Simulation summary

Cd3Hg2S2Te3 [Imm2, No. 44] by Stillinger-Weber (force field) (remark: without LO-TO splitting) => highest phonon wavenumber at q = 0 (without LO–TO splitting) 360 1/cm
Ag2AuTlTiTe4 [P-42m] by optB88-vdW => lowest optical-branch frequency at the BZ center (negative for an imaginary mode) 13.08 1/cm
Pd2Ge [I4/mmm, No. 139] by GGA-PBEsol => average volume per atom 16.1 A^3/atom
MgAgCl3 [P-31m], +1.2% biaxial strain in the (11-20) plane by GGA-PBEsol => lowest optical-branch frequency at the BZ center (negative for an imaginary mode) 35.48 1/cm, ⟨ε∞⟩ 3.505, direction-averaged n(0) 1.872
zinc-blende ZnS [F-43m], +1% biaxial strain in the (111) plane, other dimensions held by GGA-PBEsol => strain energy Es 1.434 meV per atom, mean biaxial stress (tension positive) 1.823 GPa
Bi3Cd2Ca2K4Sb [Fmm2, No. 42] by HISS (remark: doubtful) => hole effective mass (harmonic mean over directions) 0.270 mₑ
MgTi2 [Cmcm, No. 63] by r2SCAN+SOC => average volume per atom 18.4 A^3/atom
Nd3SiN [Pm-3m, No. 221] by GGA-PBEsol => net spin moment 2.16 μB per atom
TiZnGe [P-6m2] by DFT-LDA => lowest optical-branch frequency at the BZ center (negative for an imaginary mode) 73.86 1/cm
FeMnNb [Imma, No. 74] by rMS-RPBEl => average volume per atom 12.7 A^3/atom
LaSrPTe [R3m, No. 160] by SevenNet-l3i5 (machine-learned potential) => average volume per atom 32.4 A^3/atom
HgBe3S2Se2 [Pmm2], +1.6% biaxial strain in the (001) plane by r²SCAN => length of lattice vector a 3.705 angstrom, b-axis lattice constant 3.739 angstrom, unit cell dimension c 10.75 angstrom, density ρ 5.015 g cm⁻³, average nearest-neighbor distance ⟨dNN⟩ 2.235 angstrom, smallest first-neighbour distance of selenium 2.237 angstrom
IrW [Cmmm, No. 65] by GGA-PBEsol => average volume per atom 14.9 A^3/atom; vs measured: IrW (Pmma): volume = 14.78 Å³/atom (diffraction)
Ti2YN3 [P-3m1, No. 164] by MACE-MPA-0 (machine-learned potential) => lowest optical-branch frequency at the BZ center (negative for an imaginary mode) 148.4 1/cm
NiV2 [P-3m1, No. 164] by PET-OMat-S (machine-learned potential) => average volume per atom 12.5 A^3/atom
CdPdYGe2 [I-4m2, No. 119] by PBEsol+SOC => computed E_gap 0.00 eV
anti-CdI2-type dititanium oxide [P-3m1, No. 164] by GGA-PBEsol (remark: without LO-TO splitting) => highest phonon wavenumber at q = 0 (without LO–TO splitting) 505 1/cm
Zn3Cd4S6Se [R3m, No. 160], at 2 GPa by MACE-MPA-0 (machine-learned potential) => average volume per atom 23.3 A^3/atom
Zn4HgSSe4 [R3m, No. 160] by CAM-B3LYP => computed E_gap 3.64 eV
Zr2HfN [Immm], on the lattice of Zr2TiN by GGA-PBEsol => resistivity ρ at 300 K 30.7 micro-ohm cm
VN2S6 [R3, No. 146], +2.25% biaxial strain in the (0001) plane by r2SCAN+D3(BJ) => length of lattice vector a 5.643 angstrom, density ρ 2.794 g cm⁻³, average nearest-neighbor distance ⟨dNN⟩ 1.776 angstrom, smallest first-neighbour distance of vanadium 2.323 angstrom, maximum distance from V to its first-shell neighbors 2.330 angstrom, strain perpendicular to the (0001) plane -0.416 %
TiAuZn [P-3m1], on the lattice of TiRhZn by TM => computed E_gap 0.00 eV
FeTi4 [I4/m, No. 87], -0.8% biaxial strain in the (001) plane by MACE-MPA-0 (machine-learned potential) => strain energy Es 1.372 meV per atom, mean biaxial stress (tension positive) -1.794 GPa
GaNi2Si [P63/mmc, No. 194], on the lattice of Ni2GaAl by HSE => mean density of states in a window of roughly ±0.2 eV centred on EF 0.220 states/eV per atom
Ni2LaP2 [I4/mmm, No. 139], at 5 GPa by GGA-PBEsol => 300 K lattice-scattering resistivity in the basal plane 24.43 micro-ohm cm, phonon-limited resistivity along the c axis at room temperature 14.64 micro-ohm cm, λep 0.304, electronic mean free path at room temperature 8.779 nm; vs measured: Ni2LaP2 (I4/mmm) at ambient pressure: resistivity = 152 μΩ cm (polycrystal, 300 K, four-probe ac)
rocksaline MoMgN2, +2% uniaxial strain along [0001] by PET-OMAD-S (machine-learned potential) => average volume per atom 9.7 A^3/atom; vs measured: unstrained MoMgN2 (P63/mmc): volume = 9.68 Å³/atom (298 K, diffraction)
CoPd [P4/mmm] by GGA-PBEsol (remark: not the ground state) => net spin moment 0.00 μB per atom; vs measured: CoPd (Fm-3m): saturation moment per atom = 1.16 μB (extrapolated to 0 K and infinite field, magnetic induction)
WTi2 [I4/mmm, No. 139], +3% biaxial strain in the (001) plane by HSE (remark: without LO-TO splitting) => highest phonon wavenumber at q = 0 (without LO–TO splitting) 302 1/cm
TiHfGe4 [Amm2, No. 38], +1.2% biaxial strain in the (001) plane by PET-OMat-S (machine-learned potential) => lowest optical-branch frequency at the BZ center (negative for an imaginary mode) 84.69 1/cm
Ca2BrF3 [Pn-3m, No. 224] by r²SCAN => average volume per atom 18.5 A^3/atom
NiMnPt2Co4Cu4 [I4/mmm, No. 139] by r²SCAN => net spin moment 1.08 μB per atom
Al2S2Se [Imm2, No. 44] by PET-OMAD-S (machine-learned potential) => average volume per atom 22.2 A^3/atom